PET-OMAD-S+D3(BJ) (machine-learned potential) run on In2GaAl2Sb5 in No. 119 finished: elastic stiffness c44 = 32.04 GPa, ν (Hill average) = 0.296, empirical-model Hv = 3.600 GPa, speed of sound (longitudinal, polycrystalline) = 3.934 km s⁻¹, transverse sound velocity v_t of the polycrystalline aggregate = 2.116 km s⁻¹, Debye temperature from elastic constants = 226.4 K
r2SCAN+rVV10 run on Sc3Co2In4 in P-6, Rh substituting for Co (6-fold site), 1 in 6 finished: energy of substitution = -1.5 eV
DFT-PBEsol run on CaHgSn, film, in (10-10) orientation,, ~8 Å thick, outermost Hg replaced by Ag finished: nearest-neighbor distance averaged over all atoms = 2.877 Å, geometric thickness (center to center of the outermost atoms) = 7.134 Å, minimum distance d_min from a substitution site to any atom in the rest of the slab = 2.728 Å
DFT-r2SCAN run on Sc6RuP2 in No. 189 finished: N(E) within ~0.2 eV of E_F = 1.119 states/eV per atom
vdW-DF3-opt1 run on Rb2LiInF6 in Fm-3m, potassium on the rubidium site, 1 in every 8 substituted (remark: doubtful: it includes the strain energy of another functional's geometry) finished: energy of substitution = 0.0 eV
MACE-MPA-0 (machine-learned potential) run on BaAg2Al2 in P4/nmm, neutral Ag vacancy (4-fold site), 30-atom cell, from the pure elements finished: E_f = 0.6 eV
WC run on La2CoAlO6 in No. 148, (11-20) facet, 10.7 Å slab (remark: doubtful: it includes the strain energy of another functional's geometry) finished: surface formation energy = 1.4 J/m2
DFT-r2SCAN run on HfZr3InBi in No. 38 finished: mean atomic volume = 23 Å³ per atom
DFT-r2SCAN run on Ta3WMo8 in No. 1, neutral V_Ta defect (site 1 of 3), vs. pure elements, 24 atoms/cell finished: E_f = 4.4 eV
HSEsol run on Fe11CoNi4 in No. 12 finished: N(E) within ~0.4 eV of E_F = 0.311 states/eV per atom, spin polarization around the Fermi energy = -31.94 %, highest spin moment of any atom = 3.128 Bohr magnetons
DFT-HSE06 run on Li2SnF6 in P42/mnm, (001) surface, 9.2 Å film finished: nearest-neighbor distance averaged over all atoms = 1.940 Å, film thickness (nucleus to nucleus) = 7.467 Å, shortest interatomic distance d_min = 1.858 Å
r2SCAN+D3(BJ) run on Pt2SSe2Te in Pm, neutral Se vacancy (site 1 of 4), 24-atom cell, from the pure elements finished: E_f = 2.2 eV
optB86b-vdW run on Ni2Ge in P-62m finished: N(E) within ~0.4 eV of E_F = 0.457 states/eV per atom
DFT-HSE06 run on PdAu3In in No. 63, (110) facet, 8.0 Å slab finished: N(E) within ~0.2 eV of E_F = 0.304 states/eV per atom
CAM-B3LYP run on KNaLaNbO5 in No. 129, Sn_Nb defect, substituted fraction x = 1/4 finished: computed largest gap near E_F = 4.529 eV, computed HOMO-LUMO gap = 3.326 eV, total spin magnetic moment of the cell = 1 Bohr magnetons, highest spin moment of any atom = 0.247 Bohr magnetons
PBEsol+DMFT run on TaNbFe2B2 in No. 38, Co_Fe defect (next to 1 B, 4 Fe, 1 Nb and 4 Ta), substituted fraction x = 1/10 finished: largest long-lived d-shell local moment in the paramagnetic state = 1.858 Bohr magnetons, largest instantaneous d-shell moment m_inst = 2.354 Bohr magnetons
DFT-HSE06 run on Zr2Ti2GeSi in No. 99, Ga_Si defect, substituted fraction x = 1/4 finished: energy of substitution = 1.1 eV
HSE12s run on MgCd2Hg2Te5 in Imm2, (010) surface, 9.2 Å film finished: E_vac − E_VBM = 5.7 eV
DFT-PBEsol run on Rh2NiSn in No. 225, (110) facet, 6.5 Å slab finished: E_vac − E_F = 4.8 eV
HISS+SOC run on Rb3Cd2Cl7 in No. 139, (001) facet, 13.1 Å slab finished: EA = 2.8 eV
DFT-r2SCAN run on Sn2InSbTe5 in No. 4 (remark: doubtful: the k-points may have missed a band edge, or a crossing of bands) finished: computed band gap = 0.9 eV
mBEEF run on LiBa3Ru2O9 in No. 164, neutral V_Ba defect (site 2 of 2), cell size N_atoms = 30 finished: N(E) within ~0.4 eV of E_F = 0.651 states/eV per atom
r2SCAN+rVV10 run on Y5Ru4Ni in No. 123, (110) facet, 4.8 Å slab (remark: doubtful) finished: N(E) within ~0.2 eV of E_F = 0.642 states/eV per atom
rVV10 run on Zr2S3Se in No. 12, 2D form, layer count 2 finished: E_vac − E_VBM = 6.2 eV; vs measured: ZrS1.5Se0.5 (alloy, P-3m1): ionisation energy 6.74 eV ((001) face, photoemission threshold)